First-principles data

Formula  Symmetry  System  Theory  Remark  Result  measured
half-Heusler MgLiAs  -  -  PET-OMat-S (machine-learned potential)  -  mean lattice thermal conductivity at 300 K 8.687 W/(m K); mean lattice thermal conductivity at 300 K with a single isotope of each element 8.850 W/(m K)  -
Co3Ni  Pmmm  -  r2SCAN+rVV10  -  density of states within about 0.2 eV of the Fermi level 0.910 states/eV per atom; mean Fermi velocity 3.391 10⁵ m/s; spin polarisation near the Fermi level -72.12 %; largest spin moment on one atom 1.978 μB  -
OsBa2O6  P-3m1  -  optB86b-vdW  -  volume 14.1 Å³/atom  -
R-Nb2O5  C2/m  -  PBEsol  -  lattice constant a 12.87 Å; lattice constant b 3.820 Å; lattice constant c 3.958 Å; density 4.537 g/cm³; mean distance to the nearest neighbour 1.859 Å; β of the conventional cell 90.66 °  Nb2O5 (phase not stated): density 4.6 g/cm³ (given as specific gravity)
CdSr2O2Br2  C2/m  -  MACE-MPA-0 (machine-learned potential)  -  bulk modulus 39 GPa  -
ordered LiInS1.5Se0.5  C2  -  LDA  -  volume 22.4 Å³/atom  -
Al2InScO6  P-3m1  -  MACE-MPA-0 (machine-learned potential)  without LO-TO splitting  highest zone-center phonon frequency 738 cm-1  -
BeCd4Se5  I-4  -  r²SCAN  without LO-TO splitting  highest zone-center phonon frequency 435 cm-1  -
ordered In0.2Al0.8Sb0.2As0.8  Imm2  -  AM05  -  mean electron effective mass 0.11 m_e  -
La3Sb2Te  P-3m1  -  PBEsol  -  lowest optical phonon at the zone centre (negative if imaginary) 71.60 cm⁻¹  -
CaLaPd2As2  P-3m1  -  SevenNet-0 (machine-learned potential)  -  formation energy -1.13 eV/atom  -
ordered Sn0.5Si0.5HfO4  Immm  -  SevenNet-l3i5 (machine-learned potential)  -  lowest optical phonon at the zone centre (negative if imaginary) 69.91 cm⁻¹  -
In4AlPSb4  R3m  on the lattice of Ga4AlPSb4  r²SCAN  without LO-TO splitting  highest zone-center phonon frequency 374 cm-1  -
CoPtIrTi  Pmmm  -  optB88-vdW  -  volume 13.8 Å³/atom  -
PNO  Cc  -  PBEsol  without LO-TO splitting  highest zone-center phonon frequency 1280 cm-1  -
W3CrSi8  C222  -  HSE06  -  formation energy -0.16 eV/atom  -
ordered Mg0.5Zn0.5O  P-4m2  -  WC  -  calculated smallest direct gap 1.907 eV  Mg0.5Zn0.5O (alloy, P63mc): band gap 4.5 eV (film)
K3NaCu2As2  Pm  -  PET-OMat-S (machine-learned potential)  -  bulk modulus 20 GPa  -
W2NbVTe8  Imm2  -  r²SCAN  -  largest spin moment on one atom 1.579 μB  -
ordered HgBr1.25Cl0.25I0.5  Fmm2  -  PBEsol+D3(BJ)  doubtful: it includes the strain energy of another functional's geometry  energy of mixing from Hg2Br3I and Hg2Cl3I in the Pmm2 structure 1.029 meV/atom  -
ZnGePAs  R3m  -  PET-OMat-S (machine-learned potential)  -  volume 22.2 Å³/atom  -
AgK2Sb  Cmcm  -0.75% uniaxial deformation along [100]  HSE06  -  calculated smallest direct gap 1.954 eV; energy relative to the unstrained cell 0.245 meV/atom; uniaxial stress, positive in tension -0.278 GPa  -
Al4NAs2Bi  I-4  -  SevenNet-l3i5 (machine-learned potential)  -  lowest optical phonon at the zone centre (negative if imaginary) 72.92 cm⁻¹  -
ordered Cs0.5Rb0.5HSe  Pm  -  MACE-MPA-0 (machine-learned potential)  doubtful: it relaxed to a cell whose proportions differ from the given one's by over 8%  volume 31.4 Å³/atom  -
CuAg  R-3m  -  r²SCAN  -  volume 14.5 Å³/atom  -
Ga2TeS  P63mc  at 1 GPa  DD-r2SCANH  -  calculated band gap 1.70 eV  -
B6P2AsSb3  P3m1  -  r²SCAN  -  calculated band gap 0.20 eV  -
Zn4KP2As  P4/mmm  -  MACE-MPA-0+D3(BJ) (machine-learned potential)  -  bulk modulus 48 GPa  -
Ca4Sr2TeS5  C2  -  r²SCAN  -  mean distance from S to its 6 nearest neighbours 2.945 Å  -
NiAuO2  R-3m  -  HISS  doubtful: the cell isn't fully relaxed  calculated band gap 0.00 eV  -
Al4CuRh2  P4/mmm  -  HSE12  doubtful  density of states within about 0.2 eV of the Fermi level 0.324 states/eV per atom  -
white tin (Sn)  -  biaxially strained by -2% in the (110) plane  PET-OMAD-S (machine-learned potential)  -  volume 26.3 Å³/atom  unstrained Sn (I41/amd): volume 27.05 Å³/atom (diffraction)